DFT results

cubic cadmium oxide [Fm-3m, #225], -0.8% isotropic strain within the (001) plane / r²SCAN / V/N: 13.1 Å³ per atom [experiment: unstrained CdO (Fm-3m): volume 12.94 Å³/atom (diffraction)]
D022 tantalum trialuminide / MACE-MPA-0 (machine-learned potential) / modulus of rigidity (Hill average): 115.2 GPa / VRH-averaged elastic modulus E: 279.0 GPa / C11: 252.9 GPa / C12: 154.5 GPa / C13: 71.29 GPa / C33: 347.6 GPa
gamma-titanium aluminide, +1% axial strain in the [001] direction / LDA / density of electronic states g(E) within roughly 0.2 eV on either side of the Fermi level: 0.915 states/eV per atom / mean magnitude of the group velocity on the Fermi surface: 3.694 10⁵ m/s / strain energy: 0.462 meV/atom / σ (uniaxial, tension positive): 1.126 GPa
tetragonal ScTlRb₂Cl₆ [P4/mmm, #123] / PET-OMAD-S (machine-learned potential) (remark: without LO-TO splitting) / top zone-centre optical mode: 370 cm⁻¹
trigonal Cd₃Be₃SeTe₅ [P3m1, #156] / HSE06 / computed direct gap E_g,dir: 1.561 eV / hole effective mass m_h* harmonically averaged over directions: 0.392 m0
monoclinic ordered ZrIrSi₀.₇₅Ge₀.₂₅ [Pm, #6] / WC (remark: doubtful: it includes the strain energy of another functional's geometry) / E_f: -1.10 eV atom⁻¹
BaMg2Cd3 [P4/mmm] / AM05 (remark: doubtful: it includes the strain energy of another functional's geometry) / E_f: -0.16 eV atom⁻¹
monoclinic Ru₃FeCa₂Si₂P₂ [C2, #5] / PBEsol+DMFT / long-time d-shell moment in the paramagnet (maximum over sites): 0.344 μB / maximum instantaneous local moment of a d shell: 1.705 μB / QP mass enhancement: 1.215
tetragonal Sn₃Ge₃Se₅Te [P4mm, #99] / SOGGA11 / computed bandgap: 0.00 eV
triclinic Ta₂NiF₁₂ [P-1, #2] / r2SCAN+rVV10 / magnetic moment: 0.13 μ_B/atom
tetragonal ordered Mo₀.₁₂₅W₀.₈₇₅ [P4/mmm, #123] / HSE06 / computed bandgap: 0.00 eV
rhombohedral bismuth(III) selenide [R-3m, #166], +3% axial strain in the [1-100] direction / HSE06+D3 / ⟨ε_⊥⟩: -0.901 %
CeCoSi [P4/nmm], +1.5% uniaxial strain along [001] / LDA / magnetic moment: 0.31 μ_B/atom
rhombohedral BiScCa₂O₆ [R-3, #148] / MACE-MPA-0 (machine-learned potential) / bulk modulus B_0: 128 GPa
Pb3Cd2S5 [R-3m] / LAK / computed bandgap: 1.59 eV
TiCr2AlC2 [P63/mmc], at 5 GPa / SevenNet-0 (machine-learned potential) / V/N: 10.7 Å³ per atom
VGe2 [I4/mmm] / r²SCAN / bulk modulus B_0: 144 GPa
Hf3B2N [P-3m1], -1.2% uniaxial strain along [0001] / PBEsol / density of electronic states g(E) within roughly 0.2 eV on either side of the Fermi level: 0.241 states/eV per atom / strain energy: 1.639 meV/atom / σ (uniaxial, tension positive): -3.356 GPa
In8N3As4Bi [P3m1] / HSE06 / density of electronic states g(E) within roughly 0.4 eV on either side of the Fermi level: 0.096 states/eV per atom
L12 SnNi₃ [Pm-3m, #221], +2.4% axial strain in the [001] direction / HSE06 (remark: doubtful: the average over energy may be far from the value at the Fermi level itself, and can even change the other way) / density of electronic states g(E) within roughly 0.2 eV on either side of the Fermi level: 0.322 states/eV per atom
tetragonal uranium nitride chloride [P4/nmm, #129] / r²SCAN / V/N: 18.5 Å³ per atom [experiment: volume 17.97 Å³/atom (diffraction)]
trigonal PbGe₁₄Si [P3m1, #156], pressure: 3 GPa / GFN1-xTB (tight binding) / computed bandgap: 0.00 eV
BaPdAs [P-6m2] / HSE06 (remark: doubtful: the average over energy may be far from the value at the Fermi level itself, and can even change the other way) / density of electronic states g(E) within roughly 0.2 eV on either side of the Fermi level: 0.399 states/eV per atom
triclinic C₂₆H₁₀N₄S₄ [P-1, #2] / vdW-DF-cx / computed direct gap E_g,dir: 0.488 eV
hexagonal CoRh₃ [P6₃/mmc, #194] / LDA / density of electronic states g(E) within roughly 0.2 eV on either side of the Fermi level: 1.520 states/eV per atom / spin polarisation of the electronic states near the Fermi level: 16.48 % / maximum local spin moment: 1.774 μB
orthorhombic nitrogen [Immm, #71], pressure: 3 GPa / HSE06+D3 / V/N: 15.7 Å³ per atom
cubic FeBe₄Ge [F-43m, #216], in the Be₄FeSi lattice / AM05 / longitudinal acoustic velocity (polycrystalline average): 8.478 km/s / transverse wave speed c_T in a polycrystalline solid: 5.052 km/s / elastic-constant Debye temperature T_D: 827.0 K
orthorhombic CdAg₆Mg₅ [Immm, #71] / HSE06 / density of electronic states g(E) within roughly 0.4 eV on either side of the Fermi level: 0.243 states/eV per atom
Mg2Ni [Fm-3m] / CHGNet 0.3.0 (machine-learned potential) / modulus of rigidity (Hill average): 16.29 GPa / VRH-averaged elastic modulus E: 44.01 GPa / C11: 84.83 GPa / C12: 31.18 GPa / C44: 11.53 GPa / VRH Poisson's ratio: 0.350
monoclinic VTi₂S₃Se₃ [Cm, #8] / rev-vdW-DF2 / V/N: 19.7 Å³ per atom
Ru3Ir4Co [Amm2] / MS-PBEl (remark: doubtful: it includes the strain energy of another functional's geometry) / E_f: 0.02 eV atom⁻¹
orthorhombic NiIrFeNb [Pmmm, #47] / PBEsol / magnetic moment: 0.39 μ_B/atom